Computed values

According to PET-OMat-S+D3(BJ) (machine-learned potential), trisodium thioantimonite in No. 161 has a lowest optical phonon at the zone centre (negative if imaginary) of 68.49 cm⁻¹. According to HSE06@PBE, CdZn3Se2Te2 in P-4m2 has a theoretical smallest direct gap of 1.497 eV. At the r²SCAN+rVV10 level, antifluorite dipotassium telluride shows a volume of 44.8 Å³/atom. As measured, it has a volume of 45.15 Å³/atom (diffraction). At the GGA-PBEsol level, Zr2TiC in No. 194 (+1.6% biaxial strain in the (0001) plane, other dimensions held) shows a density of states within about 0.2 eV of the Fermi level of 0.652 states/eV per atom, an energy relative to the unstrained cell of 8.843 meV/atom and a mean in-plane stress, positive in tension of 5.190 GPa. According to GGA-PBE, Sn3Bi2 in No. 224 (+4.5% uniaxial strain along [111]) has an energy relative to the unstrained cell of 1.074 meV/atom and a uniaxial stress, positive in tension of 0.174 GPa. According to GGA-PBEsol, ZrMoN2 in P-6m2 (+1% biaxial strain in the (0001) plane) has a volume of 12.8 Å³/atom. According to GGA-PBEsol, AuCuSn8 in No. 21 (-1% uniaxial strain along [100]) has a lattice constant a of 6.373 Å. At the LDA level, PbAl2ZrO6 in No. 123 (remark: doubtful) shows a hole mass (harmonic mean over directions) of 0.463 m_e. At the PET-OMAD-S (machine-learned potential) level, ordered GeS0.2Te0.8 in No. 139 (remark: without LO-TO splitting) shows a highest zone-center phonon of 182 cm-1. According to GGA-PBE, MgCdSTe in R3m (+1% biaxial strain in the (11-20) plane) has an energy relative to the unstrained cell of 1.163 meV/atom and a mean in-plane stress, positive in tension of 0.715 GPa. According to revTPSS, TiNbVN3 in C2/c has a density of states within about 0.4 eV of the Fermi level of 0.534 states/eV per atom. At the GGA-PBEsol level, ruthenium monosilicide in No. 194 (at 4.5 GPa) (remark: doubtful: it includes the strain energy of another functional's geometry) shows an enthalpy relative to the P213 structure of 334.3 meV/atom. At the GGA-PBE level, In5GaP6 in Pm shows a theoretical band gap of 0.82 eV. At the GGA-PBE level, CuZn5O6 in P3m1 (remark: doubtful) shows a magnetic moment of 0.05 μB/atom. According to GGA-PBEsol, YAH (yttrium monoaluminate) has a density of 4.665 g/cm³, a mean distance to the nearest neighbour of 1.931 Å, a lattice constant a of 3.444 Å, a lattice constant c of 11.36 Å and a mean distance from the Al site to its 5 nearest neighbours of 1.916 Å. As measured, it has a = 3.68, c = 10.52 Å ((1,0)-type). As measured, YAlO3 (perovskite, Pnma) has a density of 5.35 g/cm³ (from unit-cell volume). According to GGA-PBEsol, lithium niobate-type zinc metagermanate has a volume of 9.6 Å³/atom.